Calculated properties

## CuMgAs (space group P4/nmm)
HSEsol results
mean atomic volume: 16 A^3/atom
experimental value: volume 16.31 Å³/atom (diffraction)

## C$_6$HO$_6$N$_3$Br$_2$ (space group C2)
r2SCAN+D4 results
total magnetic moment per atom: 0.0 μB/atom

## CrLiO$_2$ (space group Cmc2$_1$)
r2SCAN+U results
crystallographic density D$_x$: 4.27 g/cm³
energy relative to the most stable decomposition products: 18 meV per atom

## CoLaAsO (space group P4/nmm)
r²SCAN results
mean atomic volume: 17 A^3/atom

## BiAgTe$_2$ (space group P2$_1$/m)
r2SCAN+rVV10 results
B$_0$: 26 GPa

## AlGaCa (space group P$\bar{6}$m2)
r²SCAN results
crystallographic density D$_x$: 3.32 g/cm³
cohesive energy E$_c$: 3.28 eV atom⁻¹
DOS at E$_F$: 0.41 per eV per atom

## Zr$_2$Cs$_3$Cl$_9$ (space group P6$_3$/mmc)
r2SCAN+rVV10 results
E$_f$: -2.3 eV atom⁻¹

## RbMnO$_4$Te (space group C2/m)
r2SCAN+U results
E$_f$: -1.7 eV atom⁻¹

## K2FeSiO4 (space group I-4)
r2SCAN+rVV10 results
calculated min. direct gap: 0.85 eV

## PbTl$_2$Te$_2$ (space group R$\bar{3}$m)
r²SCAN results
total magnetic moment per atom: 0.0 μB/atom

## KCo2O3 (space group P21)
r2SCAN+U+rVV10 results
E$_f$: -1.3 eV atom⁻¹

## GaNaCs$_2$P$_2$ (space group Ibam)
HSEsol results
mean atomic volume: 28 A^3/atom

## Mn2TeO6 (space group P-31m)
GGA-PBE results
E$_f$: -1.4 eV atom⁻¹

## LiBN2H6 (space group C2)
HSE results
E$_f$: -0.5 eV atom⁻¹

## MnV2N3 (space group P-62m)
r²SCAN results
mean atomic volume: 8 A^3/atom

## TlAuCs$_2$ (space group Fm$\bar{3}$m)
GGA-PBE results
crystallographic density D$_x$: 6.07 g/cm³
energy relative to the most stable decomposition products: 253 meV per atom
cohesive energy E$_c$: 1.59 eV atom⁻¹
DOS at E$_F$: 1.48 per eV per atom

## LiBr$_3$ (space group C2/m)
DD-r2SCANH with spin-orbit coupling results
excess of the smallest direct bandgap over the fundamental bandgap at the DD-r2SCANH level: 0.11 eV

## marcasite FeTe$_2$
r²SCAN results
total magnetic moment per atom: 0.0 μB/atom

## Fe$_2$SbO$_6$ (space group Cm)
r²SCAN results
crystallographic density D$_x$: 5.82 g/cm³
energy relative to the most stable decomposition products: 33 meV per atom
cohesive energy E$_c$: 4.72 eV atom⁻¹

## CrAlF$_5$ (space group P$\bar{1}$)
r2SCAN+U results
total magnetic moment per atom: 0.0 μB/atom

## Fe$_3$Lu$_4$O$_{12}$ (space group P1)
r2SCAN+U results
mean atomic volume: 12 A^3/atom

## GdHO (space group R$\bar{3}$m)
r²SCAN results
total magnetic moment per atom: 0.0 μB/atom

## Sn$_2$Ti$_5$S$_{12}$ (space group P2/m)
r2SCAN+rVV10 results
crystallographic density D$_x$: 3.53 g/cm³
energy relative to the most stable decomposition products: 37 meV per atom
cohesive energy E$_c$: 4.87 eV atom⁻¹

## CrNiKF$_6$ (space group P4/nmm)
GGA-PBE results
max. atomic moment: 2.37 Bohr magnetons
saturation magnetisation μ_0M_s: 0.46 T
ferromagnetic stabilization energy relative to the lowest competing magnetic order: 5 meV per magnetic atom